According to MACE-MPA-0 (machine-learned potential), Hf₂RuVO₈ (Cmm2) has a GH of 78.64 GPa, a Young's modulus E in the Hill approximation of 208.4 GPa, a VRH Poisson's ratio of 0.325, a longitudinal acoustic velocity (polycrystalline average) of 6.357 km/s, a polycrystalline transverse sound velocity of 3.239 km/s and a Debye temperature from elastic constants of 475.2 K.
According to MACE-MPA-0 (machine-learned potential), VTiSi (F-43m) (remark: doubtful: the cell is unstable against strain in DFT) has a GH of 15.82 GPa, a Young's modulus E in the Hill approximation of 45.33 GPa, a second-order elastic constant C11 of 127.6 GPa, a second-order elastic constant C12 of 103.8 GPa, a second-order elastic constant C44 of 19.16 GPa and a VRH Poisson's ratio of 0.432.
At the MACE-MPA-0 (machine-learned potential) level, PtRu₃GeSi₃ (Pm) shows a GH of 94.68 GPa, a Young's modulus E in the Hill approximation of 244.0 GPa, a VRH Poisson's ratio of 0.288, a longitudinal acoustic velocity (polycrystalline average) of 5.811 km/s, a polycrystalline transverse sound velocity of 3.169 km/s and a Debye temperature from elastic constants of 432.3 K.
According to MACE-MPA-0 (machine-learned potential), TiNbN₂ (Pmm2) has a GH of 143.3 GPa, a Young's modulus E in the Hill approximation of 375.6 GPa, a VRH Poisson's ratio of 0.311, a longitudinal acoustic velocity (polycrystalline average) of 8.788 km/s, a polycrystalline transverse sound velocity of 4.605 km/s and a Debye temperature from elastic constants of 703.2 K.
According to PET-OMAD-S (machine-learned potential), Ge8STe7 (Pmmm) has a GH of 31.08 GPa and a Young's modulus E in the Hill approximation of 79.34 GPa.
According to PET-OMat-S (machine-learned potential), MgCd2SSe2 (Imm2) has a GH of 16.28 GPa, a Young's modulus E in the Hill approximation of 43.81 GPa, a VRH Poisson's ratio of 0.346, a longitudinal acoustic velocity (polycrystalline average) of 3.952 km/s, a polycrystalline transverse sound velocity of 1.919 km/s and a Debye temperature from elastic constants of 212.7 K.
At the PET-MAD-S 1.6 (machine-learned potential) level, Ag₂CuSn (P-6m2) shows a GH of 15.70 GPa, a Young's modulus E in the Hill approximation of 44.33 GPa, a second-order elastic constant C11 of 108.0 GPa, a second-order elastic constant C12 of 79.25 GPa, a second-order elastic constant C13 of 63.51 GPa and a second-order elastic constant C33 of 124.4 GPa.
At the MACE-MPA-0 (machine-learned potential) level, CsCl-type LiAg (Pm-3m) shows a GH of 15.35 GPa, a Young's modulus E in the Hill approximation of 40.78 GPa, a second-order elastic constant C11 of 45.87 GPa, a second-order elastic constant C12 of 36.44 GPa, a second-order elastic constant C44 of 31.95 GPa and a VRH Poisson's ratio of 0.328.
At the MACE-MPA-0 (machine-learned potential) level, IrPt₂TiSi₄ (Pm) shows a GH of 64.82 GPa, a Young's modulus E in the Hill approximation of 171.6 GPa, a VRH Poisson's ratio of 0.323, a longitudinal acoustic velocity (polycrystalline average) of 4.926 km/s, a polycrystalline transverse sound velocity of 2.516 km/s and a Debye temperature from elastic constants of 339.9 K.
At the MACE-MPA-0 (machine-learned potential) level, ScInO₃ (R3c) shows a GH of 71.37 GPa, a Young's modulus E in the Hill approximation of 186.7 GPa, a second-order elastic constant C11 of 274.4 GPa, a second-order elastic constant C12 of 134.2 GPa, a second-order elastic constant C13 of 103.9 GPa and a second-order elastic constant C33 of 234.2 GPa.
According to DFT-PBEsol, monoclinic hafnium oxide has a GH of 100.5 GPa and a Young's modulus E in the Hill approximation of 257.7 GPa. When HfO2 (P21/c) is measured, the shear modulus is 109.2 GPa (powder, sonic resonance at room temperature) and the Young's modulus is 240 GPa (monoclinic, 298 K).
At the SevenNet-l3i5 (machine-learned potential) level, Cs₄IrPtF₁₂ (P-3m1) shows a GH of 5.43 GPa, a Young's modulus E in the Hill approximation of 14.59 GPa, a second-order elastic constant C11 of 33.38 GPa, a second-order elastic constant C12 of 14.56 GPa, a second-order elastic constant C13 of 8.97 GPa and a second-order elastic constant C33 of 17.50 GPa.
At the PET-OMat-S (machine-learned potential) level, In₃P₂Sb (Imm2) shows a GH of 26.48 GPa, a Young's modulus E in the Hill approximation of 67.23 GPa, a VRH Poisson's ratio of 0.269, an empirically estimated Vickers hardness of 3.999 GPa, a longitudinal acoustic velocity (polycrystalline average) of 4.114 km/s and a polycrystalline transverse sound velocity of 2.311 km/s.
According to DFT (LDA), Ga₃PAsSb (P3m1) (remark: doubtful) has a GH of 39.02 GPa, a Young's modulus E in the Hill approximation of 98.57 GPa, a second-order elastic constant C11 of 123.2 GPa, a second-order elastic constant C12 of 47.99 GPa, a second-order elastic constant C13 of 34.06 GPa and a second-order elastic constant C33 of 145.2 GPa.
At the rigid-ion Morse (force field) level, MgCu₂ZrO₄ (P-6m2) shows a GH of 42.84 GPa, a Young's modulus E in the Hill approximation of 116.9 GPa, a second-order elastic constant C11 of 219.8 GPa, a second-order elastic constant C12 of 181.8 GPa, a second-order elastic constant C13 of 62.96 GPa and a second-order elastic constant C33 of 248.0 GPa.
According to PET-OMat-S+D3(BJ) (machine-learned potential), Ga3AlIn2N6 (P31m) has a GH of 87.12 GPa, a Young's modulus E in the Hill approximation of 221.0 GPa, a second-order elastic constant C11 of 283.7 GPa, a second-order elastic constant C12 of 107.1 GPa, a second-order elastic constant C13 of 85.01 GPa and a second-order elastic constant C33 of 308.9 GPa.
At the MACE-MPA-0 (machine-learned potential) level, WMo₂N₃ (P-3m1) shows a GH of 216.2 GPa, a Young's modulus E in the Hill approximation of 556.4 GPa, a second-order elastic constant C11 of 704.6 GPa, a second-order elastic constant C12 of 324.8 GPa, a second-order elastic constant C13 of 241.0 GPa and a second-order elastic constant C33 of 900.5 GPa.
At the PET-MAD-S 1.6 (machine-learned potential) level, Sc2In3AlN6 (Fmmm) (Fmmm order with 67% unlike pairs) shows a GH of 129.0 GPa, a Young's modulus E in the Hill approximation of 319.5 GPa, a highest Γ-point phonon frequency of the simulation cell of 648.6 cm-1, a total energy with respect to the Pmmm-ordered phase of 0.764 meV atom⁻¹, a VRH Poisson's ratio of 0.238 and a longitudinal acoustic velocity (polycrystalline average) of 7.566 km/s.
According to PET-MAD-S 1.6+D3(BJ) (machine-learned potential), MoSeTe (P-6m2) has a GH of 29.28 GPa, a Young's modulus E in the Hill approximation of 69.71 GPa, a second-order elastic constant C11 of 140.4 GPa, a second-order elastic constant C12 of 16.36 GPa, a second-order elastic constant C13 of 11.24 GPa and a second-order elastic constant C33 of 39.04 GPa.
At the PBE+D3(BJ) level, 1T-ZrSe2 (P-3m1) (on the lattice of SnSe2) shows a GH of 23.65 GPa, a Young's modulus E in the Hill approximation of 55.93 GPa, a second-order elastic constant C11 of 95.90 GPa, a second-order elastic constant C12 of 15.25 GPa and a second-order elastic constant C13 of 7.01 GPa.
According to MACE-MPA-0 (machine-learned potential), GaAlNSb (Pmm2) (remark: doubtful: it relaxed to a cell whose proportions differ from the given one's by over 8%) has a GH of 23.51 GPa and a Young's modulus E in the Hill approximation of 64.19 GPa.
At the MACE-MPA-0 (machine-learned potential) level, B₂NP (R3m) shows a GH of 115.1 GPa, a Young's modulus E in the Hill approximation of 293.6 GPa, a second-order elastic constant C11 of 327.2 GPa, a second-order elastic constant C12 of 125.7 GPa, a second-order elastic constant C13 of 146.8 GPa and a second-order elastic constant C33 of 521.4 GPa.
According to DFT (LDA), zinc-blende gallium antimonide has a GH of 34.59 GPa, a Young's modulus E in the Hill approximation of 86.04 GPa, a second-order elastic constant C11 of 88.72 GPa, a second-order elastic constant C12 of 39.60 GPa, a second-order elastic constant C44 of 43.50 GPa and a VRH Poisson's ratio of 0.244. As measured, it has a shear modulus of 34.2 GPa (isotropic average of measured elastic constants), a Young's modulus of 85 GPa (polycrystal, 298 K), a C11 of 90.89 GPa (zinc blende), a C12 of 40.33 GPa (298 K, ultrasonic wave velocities), a C44 of 43 GPa and a Poisson's ratio of 0.31 (zincblende).
At the PET-OMat-S (machine-learned potential) level, HgCd₃S₂Te₂ (P3m1) shows a GH of 13.54 GPa, a Young's modulus E in the Hill approximation of 36.55 GPa, a second-order elastic constant C11 of 58.45 GPa, a second-order elastic constant C12 of 32.94 GPa, a second-order elastic constant C13 of 28.01 GPa and a second-order elastic constant C33 of 69.96 GPa.